DFT results

Crystal, Symmetry, Case, Method, Result, measured
PbSiCSn, P3m1, -, PBE, density 7.158 g/cm³; mean distance to the nearest neighbour 2.399 Å; lattice constant a 3.320 Å; lattice constant c 17.79 Å; mean distance from the Pb site to its first shell of neighbours 3.188 Å, -
Li4AgInSi2, R-3m, -, PBEsol, density 4.268 g/cm³; mean distance to the nearest neighbour 2.631 Å; lattice constant a 4.380 Å; lattice constant c 21.54 Å; mean distance from the Si site to its 14 nearest neighbours 2.864 Å, -
MgZn3O4, P3m1, -, PBE, density 4.783 g/cm³; mean distance to the nearest neighbour 1.999 Å; lattice constant a 3.279 Å; lattice constant c 10.61 Å; mean distance from the O site to its 4 nearest neighbours 2.002 Å, -
dolomite-type SrB2SnO6, -, -, PBE, density 4.357 g/cm³; mean distance to the nearest neighbour 1.575 Å; lattice constant a 5.000 Å; lattice constant c 17.11 Å; mean distance from the Sr site to its 6 nearest neighbours 2.561 Å, "a = 4.941, c = 16.768 Å (diffraction)"
TiMo2WTe8, Pmm2, -, rev-vdW-DF2, density 7.815 g/cm³; mean distance to the nearest neighbour 2.739 Å; lattice constant a 3.568 Å; lattice constant b 13.83 Å; lattice constant c 6.221 Å; mean distance from the W site to its 6 nearest neighbours 2.740 Å, -
Nb2TiN3, P2/m, -, PBE, density 7.329 g/cm³; mean distance to the nearest neighbour 2.168 Å; lattice constant a 5.354 Å; lattice constant b 3.085 Å; lattice constant c 7.564 Å; β of the conventional cell 90.18 °, -
FeCo2Pd2, I4/mmm, -, PBE, density 9.854 g/cm³; mean distance to the nearest neighbour 2.506 Å; lattice constant a 2.821 Å; lattice constant c 16.37 Å; mean distance from the Pd site to its 12 nearest neighbours 2.759 Å, -
InB5P6, Amm2, -, PBE+D3(BJ), density 2.915 g/cm³; mean distance to the nearest neighbour 1.898 Å; lattice constant a 6.838 Å; lattice constant b 3.297 Å; lattice constant c 17.92 Å; mean distance from the In site to its 3 nearest neighbours 2.281 Å, -
wurtzite InAs, P63mc, -, r2SCAN, density 5.529 g/cm³; mean distance to the nearest neighbour 2.643 Å; lattice constant a 4.310 Å; lattice constant c 7.084 Å; mean distance from the In site to its 4 nearest neighbours 2.645 Å, "a = 4.274 Å (wurtzite); InAs (sphalerite, F-43m): density = 5.668 g/cm³ (300 K, X-ray density)"
Ba2ZrPbO6, Fm-3m, -1% biaxial strain in the (001) plane, PBE, density 7.187 g/cm³; mean distance to the nearest neighbour 2.275 Å; shortest distance from O to its first shell of neighbours 2.078 Å; longest distance from O to its first shell of neighbours 2.202 Å; strain normal to the (001) plane 0.651 %, -
B2 IrAl, -, -, PBE, density 13.23 g/cm³; mean distance to the nearest neighbour 2.614 Å; lattice constant a 3.018 Å; mean distance from the Ir site to its 8 nearest neighbours 2.614 Å, "density = 13.709 g/cm³ (X-ray), a = 2.985 Å (B2)"
ScGa2AlN4, P-42m, -, PBEsol, density 4.692 g/cm³; mean distance to the nearest neighbour 1.942 Å; lattice constant a 4.578 Å; lattice constant c 4.515 Å; mean distance from the Sc site to its 4 nearest neighbours 2.052 Å, -
B3N2Sb, P3m1, -, PBEsol, density 5.087 g/cm³; mean distance to the nearest neighbour 1.697 Å; lattice constant a 2.698 Å; lattice constant c 9.437 Å; mean distance from the Sb site to its 4 nearest neighbours 2.624 Å, -
IrRhAl6, P-6m2, -, r2SCAN, density 6.657 g/cm³; mean distance to the nearest neighbour 2.667 Å; lattice constant a 5.400 Å; lattice constant c 4.514 Å; mean distance from the Al site to its 12 nearest neighbours 2.724 Å, -
BaSrNiAsO6, F-43m, +2% uniaxial strain along [001], PBEsol, density 6.465 g/cm³; mean distance to the nearest neighbour 2.066 Å; shortest distance from Ni to its first shell of neighbours 1.957 Å; longest distance from Ni to its first shell of neighbours 2.039 Å; mean transverse strain -0.554 %, -
In5Al2P5Sb2, R3m, -, r2SCAN, density 4.567 g/cm³; mean distance to the nearest neighbour 2.515 Å; lattice constant a 4.221 Å; lattice constant c 72.57 Å; mean distance from the P site to its 4 nearest neighbours 2.543 Å, -
TlRbSn2I6, P4/mmm, -, PBE, density 4.376 g/cm³; mean distance to the nearest neighbour 3.372 Å; lattice constant a 6.252 Å; lattice constant c 12.51 Å; mean distance from the Tl site to its 12 nearest neighbours 4.361 Å, -
In2GaN2As, Imm2, -, PBEsol, density 6.408 g/cm³; mean distance to the nearest neighbour 2.107 Å; lattice constant a 3.686 Å; lattice constant b 10.72 Å; lattice constant c 5.275 Å; mean distance from the N site to its 4 nearest neighbours 2.137 Å, -
Al5P3As2, I-4m2, -, PBE, density 2.865 g/cm³; mean distance to the nearest neighbour 2.411 Å; lattice constant a 3.958 Å; lattice constant c 27.95 Å; mean distance from the Al site to its 4 nearest neighbours 2.423 Å, -
Cd2Co3Ni3C2, P-4m2, -, PBEsol, density 9.152 g/cm³; mean distance to the nearest neighbour 2.050 Å; lattice constant a 3.790 Å; lattice constant c 7.599 Å; mean distance from the Cd site to its 12 nearest neighbours 2.682 Å, -
calcium ruthenium trioxide (CaRuO3), I4/mcm, -, PBEsol, density 5.563 g/cm³; mean distance to the nearest neighbour 2.028 Å; lattice constant a 5.466 Å; lattice constant c 7.558 Å; mean distance from the Ca site to its 12 nearest neighbours 2.731 Å, -
W3SnS7Se, P3m1, -, PBE+D3(BJ), density 7.191 g/cm³; mean distance to the nearest neighbour 2.462 Å; lattice constant a 3.272 Å; lattice constant c 24.24 Å; mean distance from the Sn site to its 6 nearest neighbours 2.517 Å, -
Ni3O4, Fd-3m, -, PBEsol, density 6.200 g/cm³; mean distance to the nearest neighbour 1.891 Å; lattice constant a 8.012 Å; mean distance from the Ni site to its first shell of neighbours 1.913 Å, -
TaTiAl6, C2/m, -, PBEsol, density 5.205 g/cm³; mean distance to the nearest neighbour 2.695 Å; lattice constant a 9.367 Å; lattice constant b 3.817 Å; lattice constant c 7.639 Å; β of the conventional cell 114.1 °, -